Computed values

When AgCuGa2Te2S2 (space group C2, No. 5) (temperature: 300) is calculated with HSE06, the lattice thermal conductivity along c at 300 K by the Boltzmann equation in HSE06 is 1.39 W/(m K).
When Mg2CdSeS2 (space group P3m1) is calculated with HSE06, the computed least direct gap is 2.83 eV and the computed band gap with spin-orbit coupling is 1.80 eV.
When orthorhombic perovskite NdRhO3 is calculated with r2SCAN, the bulk modulus is 201 GPa.
We ran r2SCAN on LiRuIn2 (space group Fm-3m, No. 225) and found that its phonon-limited resistivity at 300 K is 11.4 μΩ cm.
We ran r2SCAN+U on TlScCr2O8 (space group C2/m, No. 12) and found that its energy of formation is -2.11 eV/atom.
We ran r2SCAN on Sc3SeS2 (space group Immm, No. 71) and found that its energy of formation is -2.00 eV/atom.
When Zn2GeS4 (space group I-4) (temperature: 300) is calculated with Boltzmann equation in r2SCAN, the mean lattice thermal conductivity in r2SCAN at 300 K is 11.11 W/(m K), the lattice thermal conductivity in its worst direction at 300 K by the Boltzmann equation in r2SCAN is 10.23 W/(m K), the ratio of the best direction's lattice thermal conductivity to the worst's at 300 K by the Boltzmann equation in r2SCAN is 1.13, the mean width of the phonons, as a share of their frequency, at 300 K by the Boltzmann equation in r2SCAN is 0.95 % and the share of the lattice thermal conductivity that is tunnelling between modes at 300 K by the Boltzmann equation in r2SCAN is 0.65 %.
When KNiGaF6 (space group P312, No. 149) is calculated with r2SCAN+U, the density is 3.48 g/cm³ and the energy above competing phases is 6 meV/atom.
We ran the Bethe-Salpeter equation (on r2SCAN's bands) on Ba2OTe (space group P4/nmm, No. 129) and found that its binding energy of the lowest singlet exciton by the Bethe-Salpeter equation is 0.193 eV, its height of the lowest singlet exciton above the lowest triplet is 8.1 meV, its separation of the lowest singlet from the first that isn't dark is 160 meV and its height of the first bright exciton above the lowest singlet is 160 meV.
We ran r2SCAN on Mg4ZrPd15 (space group P4/mmm) and found that its energy of formation is -0.55 eV/atom.
When ScCoSi (space group Pnma, No. 62) is calculated with PBEsol, the net moment is 0.00 μB/atom.
When MgSiO3 (space group P-1, No. 2) is calculated with r2SCAN, of the electrons alone, at long wavelengths, the birefringence is 0.034 and the refractive index is 1.664. In experiments on MgSiO3 (enstatite), the refractive index is 1.66 (at 589 nm, single listed value). In experiments on MgSiO3 (enstatite, Pbca), the size of the birefringence is 0.009 (single crystal, at 589 nm, natural mineral, gamma minus alpha).
We ran r2SCAN on wurtz-stannite Ag2HgGeS4 (space group Pmn21) and found that its shear modulus is 15 GPa and its Young's modulus is 42 GPa.
When Mo3Zn2N (space group P4132) is calculated with r2SCAN, the net moment is 0.00 μB/atom.
We ran r2SCAN+rVV10 on ZrAsS (space group Immm, No. 71) and found that its volume is 19.2 Å³/atom.
We ran r2SCAN on Li2HfN2 (space group P-3m1, No. 164) and found that its volume is 9.9 Å³/atom.
We ran DD-r2SCANH with spin-orbit coupling on ZnGa2S4 (space group P-42m, No. 111) and found that its excess of the least direct gap over the band gap by DD-r2SCANH is 0.00 eV.
When TiO (space group P-62m, No. 189) (temperature: 300) is calculated with self-consistent phonons (a learned potential corrected by r2SCAN, on DFT's structure as the potential relaxed it when warm), the lowest static frequency in the superlattice at 300 K by SCPH in a potential corrected to r2SCAN is 105 cm⁻¹, the static frequency of the softest mode that doubles the cell at 300 K by SCPH in a potential corrected to r2SCAN is 158 cm⁻¹, the static frequency of the lowest optical mode at Γ at 300 K by SCPH in a potential corrected to r2SCAN is 251 cm⁻¹, the anharmonicity σ, with zero-point motion, at 300 K by SCPH in a potential corrected to r2SCAN is 0.18, the volume at 300 K by SCPH in a potential corrected to r2SCAN is 10.37 Å³ per atom and the vibrational free energy at 300 K by SCPH in a potential corrected to r2SCAN is 56.5 meV per atom. Experimentally, TiO (Fm-3m) has a volume of 9.89 Å³/atom (diffraction).
When the Ta3Nb(331) surface (space group Fm-3m, No. 225) is calculated with r2SCAN+rVV10, the work function is 4.38 eV.
We ran Boltzmann equation in PBEsol on Sc3AlO6 (space group Cmc21, No. 36) (temperature: 300) and found that its mean lattice thermal conductivity at 300 K by the Boltzmann equation in PBEsol is 4.60 W/(m K), its lattice thermal conductivity in its worst direction at 300 K by the Boltzmann equation in PBEsol is 3.44 W/(m K), its ratio of the best direction's lattice thermal conductivity to the worst's at 300 K by the Boltzmann equation in PBEsol is 1.66, its mean width of the phonons, as a share of their frequency, at 300 K by the Boltzmann equation in PBEsol is 2.38 % and its share of the lattice thermal conductivity that is tunnelling between modes at 300 K by the Boltzmann equation in PBEsol is 17.01 %.
We ran r2SCAN+rVV10 on InTa2Se4 (space group Imm2, No. 44) and found that its volume is 24.4 Å³/atom.
We ran strained cells' stresses (r2SCAN) on Sr2La2O5 (space group C2/c, No. 15) (temperature: 600, bands: hse06, carriers: electrons, doping: 19) and found that its longitudinal modulus, as AMSET was given it is 124 GPa.
We ran r2SCAN on the (011) surface of Rb2PtO2 (space group Immm) and found that its surface energy is 0.44 J/m2.
When CsRb2BP2 (space group C2/c, No. 15) is calculated with r2SCAN+rVV10, the computed band gap is 2.02 eV.